At the CHGNet 0.3.0 (machine-learned potential) level, trigonal ordered Sn₀.₁₂₅Si₀.₃₇₅Ge₀.₅ (space group P3m1, no. 156) (P = 0.5 GPa) (remark: without LO-TO splitting) shows a highest phonon wavenumber at q = 0 (without LO–TO splitting) of 302 cm-1.
At the SCAN level, rhombohedral LaHBr₂ (space group R3m, no. 160) (same cell size and shape as LaHCl₂) shows a computed bandgap energy of 4.13 eV.
At the HSE level, tetragonal Ni₂PdMoGe₂ (space group P4mm, no. 99) shows a D(E) averaged from about 0.2 eV below to about 0.2 eV above E_F of 0.495 states/eV per atom.
According to r²SCAN, tetragonal Si₃Ge₂Sn (space group I4̄m2, no. 119) has a min. optical phonon freq. at Γ (imag. as negative) of 70.67 cm-1, a directionally averaged lattice thermal conductivity κ_L at 300 K of 29.92 W m⁻¹ K⁻¹, a phonon thermal conductivity κ_ph in the plane normal to c at 300 K of 34.99 W m⁻¹ K⁻¹ and an orientation-averaged phonon thermal conductivity at 300 K for isotopically pure material of 33.39 W m⁻¹ K⁻¹.
At the GGA-PBEsol level, tetragonal AcLi₂BS₄ (space group I4̄2m, no. 121) shows an average volume per atom of 18.4 Å3/atom.
According to HSE, rhombohedral AuAg₃TeSe (space group R3, no. 146) has a min. optical phonon freq. at Γ (imag. as negative) of 42.90 cm-1.
At the GGA-PBEsol level, In3Ga4P4As3 (space group R3m) shows an average volume per atom of 23.4 Å3/atom.
At the PBE0+SOC level, monoclinic ZrSrP₂O₈ (space group C2/m, no. 12) (same cell size and shape as SrZrAs₂O₈) shows a computed bandgap energy of 6.44 eV.
According to HSE, orthorhombic RuTa₃ (space group Immm, no. 71) has a D(E) averaged from about 0.2 eV below to about 0.2 eV above E_F of 0.376 states/eV per atom and a mean magnitude of the group velocity on the Fermi surface of 6.266 10⁵ m/s.
At the r²SCAN level, B2NP (space group I-42d) (at 1.5 GPa) (remark: without LO-TO splitting) shows a highest phonon wavenumber at q = 0 (without LO–TO splitting) of 936 cm-1.
At the r²SCAN level, rhombohedral VTi₇C₄ (space group R3m, no. 160) (remark: doubtful) shows a bulk resistivity at room temperature of 56.9 μΩ-cm.
According to LDA (VWN), tetragonal AlCuMo₂ (space group I4/mmm, no. 139) (same cell size and shape as V₂CuAl) has a D(E) averaged from about 0.2 eV below to about 0.2 eV above E_F of 0.496 states/eV per atom and a mean magnitude of the group velocity on the Fermi surface of 5.595 10⁵ m/s.
At the RPA@r2SCAN level, hexagonal ordered Mo₀.₇₅W₀.₂₅N (space group P6̄m2, no. 187) shows an E_f of -0.25 eV per atom.
According to vdW-DF3-opt2, MnP-type WP (space group Pnma) has an average volume per atom of 14.6 Å3/atom. Experimentally, it has a volume of 14.39 Å³/atom (diffraction).
According to SevenNet-0 (machine-learned potential), tetragonal TiScO (space group P4/nmm, no. 129) has a compression modulus of 205 GPa.
According to rVV10, Mg2Al2S2Se3 (space group P-3m1) has a directionally averaged hole effective mass (harmonic mean) of 0.531 m_e, a VRH shear modulus G of 21.97 GPa, an E_VRH of 55.98 GPa, a C11 of 97.69 GPa and a C12 of 33.30 GPa.
At the GGA-PBEsol level, Pd2Ni (space group I4/mmm) shows a compression modulus of 207 GPa.
According to GGA-PBEsol, Ni6BiSb (space group Cmmm) has a compression modulus of 177 GPa.
At the SevenNet-0 (machine-learned potential) level, monoclinic Sn₂AlAg₃Sr₆ (space group C2, no. 5) (uniaxially strained by +2% along [001]) (remark: without LO-TO splitting) shows a highest phonon wavenumber at q = 0 (without LO–TO splitting) of 213 cm-1.
According to CHGNet 0.3.0 (machine-learned potential), BaCu3O4 (space group Cmmm) (+4.5% uniaxial strain along [001], other dimensions held) (remark: without LO-TO splitting) has a highest phonon wavenumber at q = 0 (without LO–TO splitting) of 504 cm-1.
According to r²SCAN, hexagonal ordered Ge₀.₂₅Si₀.₇₅ (space group P6̄m2, no. 187) ((0001)-plane biaxial strain: -2%) has an E_strain of 12.58 meV per atom and an average in-plane normal stress (+ tensile, − compressive) of -4.975 GPa.
According to r2SCAN+SOC, tetragonal VTiGe (space group P4/nmm, no. 129) has an average volume per atom of 15.0 Å3/atom.
According to r²SCAN, orthorhombic ordered ScGa₀.₅Al₁.₅ (space group Pmm2, no. 25) has an average volume per atom of 18.0 Å3/atom.
According to r²SCAN, In2Al5As6Sb (space group R3m) (-2.25% biaxial strain in the (0001) plane) has an a-axis lattice constant of 4.045 Å, a c-axis lattice parameter of 72.34 Å, a theoretical density of 4.548 g/cm3, an avg. NN distance r_NN of 2.491 Å, a distance from antimony to the closest atom in its first coordination shell of 2.645 Å and a maximum distance from Sb to its first-shell neighbors of 2.698 Å.
At the optB88-vdW level, 2H-WS2 (space group P63/mmc) (+3% uniaxial strain along [11-20], other dimensions held) shows an E_strain of 11.49 meV per atom and a uniaxial stress (+ tensile, − compressive) of 6.400 GPa.
According to DFT-LDA, rhombohedral ordered Ge₀.₈Sn₀.₂Te (space group R3̄m, no. 166) (remark: doubtful: it includes the strain energy of another functional's geometry) has an E_f of -0.10 eV per atom.
At the GGA-PBEsol level, rhombohedral Ba₂TlNaBr₆ (space group R3, no. 146) (remark: without LO-TO splitting) shows a highest phonon wavenumber at q = 0 (without LO–TO splitting) of 133 cm-1.
According to mBEEF, RhAgCu2 (space group Pmm2) has an E_f of 0.20 eV per atom.
According to HSE, rhombohedral ScY₃O₆ (space group R3̄, no. 148) has an average volume per atom of 14.0 Å3/atom.
At the GGA-PBEsol level, Mg2HgZnTe4 (space group R3m) (remark: without LO-TO splitting) shows a highest phonon wavenumber at q = 0 (without LO–TO splitting) of 275 cm-1.
According to WC, SrY3Zn2 (space group P4/mmm) has a D(E) averaged from about 0.2 eV below to about 0.2 eV above E_F of 1.459 states/eV per atom.
At the r2SCAN+D3(BJ) level, trigonal ordered ScIn₀.₅Ga₀.₅O₃ (space group P3̄m1, no. 164) shows a conduction-band effective mass of 0.32 m_e.